Mn2NiZn (P4/mmm), +2% uniaxial strain along [100]
functional: PET-OMat-S (machine-learned potential)
volume: 13.1 Å³ per atom

Li₄NH (lithium nitride hydride) (I4₁/a), biaxially strained by -2% in the (100) plane
functional: revPBE+D3(BJ)
hole mass (harmonic mean over directions): 2.292 m_e

PdRh (P4/mmm), uniaxial [110] strain of -1.2%
functional: GGA-PBE
volume: 14.7 Å³ per atom

Co₃RuGdB (P6/mmm)
functional: PBE+U
lattice constant a: 5.042 Å
lattice constant c: 7.048 Å

Ta₅SbAs₃ (Cm), biaxially strained by +2% in the (001) plane
functional: CHGNet 0.3.0 (machine-learned potential)
energy relative to the unstrained cell: 3.613 meV/atom
mean in-plane stress, positive in tension: 1.465 GPa

LuTa3O9 (P21/m), -2.25% biaxial strain in the (100) plane
functional: r2SCAN meta-GGA
remark: doubtful
hole mass (harmonic mean over directions): 1.785 m_e

Ag₃Pd (Cmmm)
functional: revPBE
calculated band gap: 0.00 eV

ordered PbS₀.₅Se₀.₅ (R-3m), under 0.5 GPa pressure
functional: revPBE
calculated band gap: 0.30 eV
measured: PbS0.5Se0.5 (alloy, Fm-3m) at ambient pressure: band gap = 0.33 eV (300 K)

Sn₂PbBaO₆ (P4/mmm)
functional: PBE+U
remark: doubtful
hole mass (harmonic mean over directions): 1.465 m_e

Al4P3As (Cm), -3.6% uniaxial strain along [010], other dimensions held
functional: r2SCAN meta-GGA
hole mass (harmonic mean over directions): 0.345 m_e
energy relative to the unstrained cell: 14.75 meV/atom
uniaxial stress, positive in tension: -6.381 GPa

TiO₂ (titanium dioxide) (P3₁21)
functional: MACE-MPA-0+D3(BJ) (machine-learned potential)
shear modulus (Hill average): 11.22 GPa
Young's modulus (Hill average): 26.37 GPa
elastic constant C11: 35.73 GPa
elastic constant C12: 6.62 GPa
elastic constant C13: 1.20 GPa
elastic constant C33: 32.95 GPa
measured: TiO2 (rutile, P42/mnm): shear modulus = 111.5 GPa (polycrystal, 298 K), Young's modulus = 282 GPa (polycrystal, 298 K)

rutile GeO2 (P42/mnm), +1% biaxial strain in the (001) plane
functional: rigid-ion Morse (force field)
energy relative to the unstrained cell: 2.823 meV/atom
mean in-plane stress, positive in tension: 4.697 GPa

ordered Si₀.₅Ge₀.₅O₂ (I4₁md)
functional: r2SCAN meta-GGA
volume: 8.6 Å³ per atom

ZnK₆S₄ (P6₃mc), uniaxial [11-20] strain of -1.5%
functional: r2SCAN meta-GGA
mean electron effective mass: 0.41 electron masses

ordered Ta₀.₅Nb₀.₅Te₄ (P422)
functional: DFT-LDA
volume: 28.6 Å³ per atom

ordered PdGe₀.₅Si₀.₅ (Pmc2₁), uniaxial [001] strain of -2%
functional: MACE-MPA-0 (machine-learned potential)
energy relative to the unstrained cell: 2.784 meV/atom
uniaxial stress, positive in tension: -2.914 GPa

BaSrTi₂O₆ (BST50) (R3m), +1.5% (0001) biaxial strain, out-of-plane dimension fixed
functional: GGA-PBEsol
energy relative to the unstrained cell: 5.764 meV/atom
mean in-plane stress, positive in tension: 5.096 GPa

AgAu7 (Fm-3m)
functional: GGA-PBE
density: 17.21 g/cm³
mean distance to the nearest neighbour: 2.938 Å
lattice constant a: 8.309 Å
mean distance from the Ag site to its 12 nearest neighbours: 2.938 Å

MoSnS₄ (P-6m2), +4.5% [0001] uniaxial strain, lateral dimensions fixed
functional: PET-OMat-S+D3(BJ) (machine-learned potential)
lowest optical phonon at the zone centre (negative if imaginary): 20.68 cm⁻¹

WCrSb₂ (P-3m1)
functional: MACE-MPA-0 (machine-learned potential)
remark: doubtful: it relaxed to a cell whose proportions differ from the given one's by over 8%
shear modulus (Hill average): 39.80 GPa
Young's modulus (Hill average): 102.8 GPa
elastic constant C11: 105.2 GPa
elastic constant C12: 55.84 GPa
elastic constant C13: 105.4 GPa
elastic constant C33: 166.9 GPa

ordered Ga₀.₅Al₀.₅P (Pmn2₁), biaxially strained by -3% in the (001) plane
functional: GGA-PBEsol
static dielectric constant: 11.4

NbRuSr₂O₆ (I4/m)
functional: SevenNet-l3i5 (machine-learned potential)
volume: 13.1 Å³ per atom

AlSc₂Y₂N₅ (C2/m)
functional: SCAN
mean electron effective mass: 0.30 electron masses

MoSe₂ (molybdenum diselenide), two-dimensional (2D) nanosheet
functional: GGA-PBEsol
hole mass (harmonic mean over directions): 0.620 m_e